DFT results

monoclinic MoSi6TaW [Cm], neutral Ta_Si (next to 3 Mo, 5 Si and 2 Ta), 27 atoms per supercell
functional: r2SCAN
density of states within about 0.4 eV of the Fermi energy: 0.206 states/eV per atom

cubic K2O3Sn2, Bi_Sn, 1 in every 8 substituted
functional: LDA
remark: doubtful
total spin magnetic moment of the cell: 0.478 μ_B
maximum atom-resolved spin moment: 0.171 μ_B

trigonal Al2CaPbSi (11-20) [P3m1], 6.5 Å thick film
functional: PBEsol
VBM depth below vacuum: 3.98 eV

trigonal PtS2Se2Sn [P3m1], P_Se (site 1 of 4), 1 in every 12 substituted
functional: r2SCAN+D3(BJ)
substitution energy: 0.80 eV

trigonal CrSeTe [P3m1], neutral Va_Te, 27 atoms per supercell
functional: rev-vdW-DF2
density of states within about 0.4 eV of the Fermi energy: 0.521 states/eV per atom
DOS spin polarization near E_F: 59.16 %
total spin magnetic moment of the cell: 21.45 μ_B
maximum atom-resolved spin moment: 2.629 μ_B

orthorhombic ordered Ta0.5Nb0.5As0.5P0.5 (010) [Imm2], 6.8 Å thick film
functional: PBEsol
remark: doubtful
density of states within about 0.2 eV of the Fermi energy: 0.465 states/eV per atom

Heusler MnCo2Si [Fm-3m]
functional: PBEsol
ΔH_f: -0.46 eV per atom
expt.: formation enthalpy -169.6 kJ/mol, or -0.4394 eV/atom (powder, 298 K, high-temperature direct synthesis calorimetry)

monoclinic Co2IrNiSi4 [Pm], Cu_Co (site 1 of 2), 1 in every 8 substituted
functional: r2SCAN
remark: doubtful: it includes the strain energy of another functional's geometry
substitution energy: 0.94 eV